Simulation summary

| Compound | Symmetry | Case | Theory | Atomic volume [Å3/atom] | measured |
|---|---|---|---|---|---|
| chalcopyrite ZnGeAs<sub>2</sub> | No. 122 | +3.6% isotropic strain within the (110) plane | HSE | 24.0 | unstrained ZnGeAs2 (I-42d): volume 22.40 Å³/atom (diffraction) |
| LaAuZn | P-6m2 | - | LAK | 24.8 | - |
| MgK<sub>2</sub>GeSe<sub>2</sub>S<sub>2</sub> | No. 5 | - | PET-MAD-S 1.6 (machine-learned potential) | 25.6 | - |
| LaB<sub>2</sub>C<sub>2</sub> | No. 127 | - | GGA-PBEsol | 11.3 | volume 11.55 Å³/atom (diffraction) |
| SnNi<sub>5</sub> | No. 155 | - | r²SCAN | 11.9 | - |
| TiZrHf<sub>2</sub>O<sub>8</sub> | No. 35 | +2.4% isotropic strain within the (001) plane | r²SCAN | 12.5 | - |
| RuMn<sub>2</sub>Cr | No. 225 | - | MACE-MPA-0 (machine-learned potential) | 13.2 | - |
| Ge<sub>3</sub>Si<sub>5</sub> | No. 115 | +2.4% isotropic strain within the (110) plane | GFN1-xTB (tight binding) | 23.4 | - |